First-principles data

[r²SCAN] In3GaAs4 (Amm2), Ge substituting for In (site 2 of 4), 1 in 12: lattice constant a = 4.238 Å, lattice constant b = 16.93 Å, lattice constant c = 11.99 Å, mean distance from the doped site to its 4 nearest neighbours = 2.519 Å, change in volume per atom = -0.363 %
[r²SCAN] AuBa2IO2 (R-3m, #166), neutral Au-site vacancy, 24-atom cell, from the pure elements: formation energy = 2.28 eV
[GGA-PBEsol] Hf2RhTi3 (R-3m, #166), Ru substitutional on Rh, 1 in 4: density of states within about 0.4 eV of the Fermi level = 1.224 states/eV per atom
[HSEsol] Co2SiY5 (Fmmm, #69) (remark: doubtful: the cell isn't fully relaxed): density of states within about 0.4 eV of the Fermi level = 0.663 states/eV per atom
[HISS] CuPt2Si2Sr (P-3m1, #164): density of states within about 0.4 eV of the Fermi level = 0.245 states/eV per atom
[DFT-LDA] Cs4O4Ru (C2/m, #12), (010)-oriented surface, 6.6 Å film: magnetic moment = 0.22 μB per atom
[LAK] La4PPdSe2 (P2/m, #10) (remark: doubtful: it includes the strain energy of another functional's geometry): formation energy = -1.71 eV per atom
[r2SCAN+rVV10] CrGeO4 (I41md), (110) surface, 6.6 Å film: density of states within about 0.2 eV of the Fermi level = 0.311 states/eV per atom, spin polarisation near the Fermi level = 100 %, largest spin moment on one atom = 2.306 μB
[GGA-PBEsol] CdS3Se2Zn4 (I-4m2, #119), (100)-oriented surface, 5.9 Å film: surface energy = 0.47 J/m²
[GGA-PBEsol] SrAu3Sn3 (Pmmn), neutral Au vacancy (6-fold site), 28-atom cell, from the pure elements: formation energy = 0.76 eV
[GGA-PBEsol] Te4Ti3 (C2/m, #12), (110)-oriented surface, 10.7 Å film: density of states within about 0.2 eV of the Fermi level = 0.931 states/eV per atom
[WC] AgCoCu4 (P4mm, #99) (remark: doubtful: it includes the strain energy of another functional's geometry): formation energy = 0.15 eV per atom
[r²SCAN] BaRh2Zn (R-3m, #166): volume = 23.5 Å³ per atom
[PET-OMat-S (machine-learned potential)] K2MgC2O6 (R-3m), Al substituting for C, 1 in 8: substitution energy = -0.27 eV
[r²SCAN] β-Cl3NY2, I substitutional on Cl (site 2 of 3), 1 in 18: calculated widest gap near the Fermi level = 2.387 eV, calculated gap between filled and empty levels = 2.387 eV
[r2SCAN+rVV10] BiISe (P21/m, #11), Sn substitutional on Bi, 25% Sn: calculated widest gap near the Fermi level = 0.805 eV, calculated gap between filled and empty levels = 0.000 eV; vs observed: undoped BiISe (Pnma): band gap = 1.31 eV (single crystal, optical measurement)
[r²SCAN] Au3In4La (P4/mmm, #123), neutral In self-interstitial, 32-atom cell, from the pure elements: formation energy = 1.29 eV
[GGA-PBEsol] F6Tl2Zr (P-3m1, #164), (10-10)-oriented surface, 15.8 Å film: surface energy = 0.11 J/m²
[TASK] MoO5Zr (C2/c, #15), N substitutional on O (site 2 of 3), 10% N: net spin moment of the cell = 0.999 μB, largest spin moment on one atom = 0.408 μB
[GGA-PBEsol] La2SbTe3 (P4/nmm, #129), (100)-oriented surface, 4.4 Å film: density of states within about 0.2 eV of the Fermi level = 0.528 states/eV per atom
[r²SCAN] GaHf4Pd (P4/mcc, #124), Pt substitutional on Pd, 1 in 4: lattice constant a = 6.641 Å, lattice constant c = 5.334 Å, mean distance from the doped site to its 10 nearest neighbours = 2.801 Å, change in volume per atom = 0.161 %
[OFR2] fcc Ni, Cr at a substitutional site, 1 in 27: density of states within about 0.4 eV of the Fermi level = 1.403 states/eV per atom, spin polarisation near the Fermi level = -49.87 %, largest spin moment on one atom = 2.036 μB
[GGA-PBEsol] FrH5Rb4 (Immm, #71), F substitutional on H (site 1 of 3), 1 in 15: substitution energy = -4.91 eV
[rev-vdW-DF2] Si2Ta (P3212, #153), vanadium substitutional on Si, 1 in 18 (remark: doubtful: it includes the strain energy of another functional's geometry): substitution energy = 1.23 eV